Simulation summary

palladium diarsenide (C2/c); DFT (LDA); lattice constant a: 6.912 Å; lattice constant b: 6.161 Å; lattice constant c: 6.148 Å
β-indium monoselenide, 2D form, 3-layer; PBEsol+D3(BJ); electron affinity: 4.79 eV; vs experiment: InSe (layered, R3m): electron affinity = 4.45 eV (few layers)
Tl2As2TiS6 (10-10) surface (P-3), 11.4 Å slab; PW91; calculated band gap: 0.97 eV
PbSnSeS, 2D form; DFT (r2SCAN); mean in-plane Young's modulus of the sheet: 48.51 N/m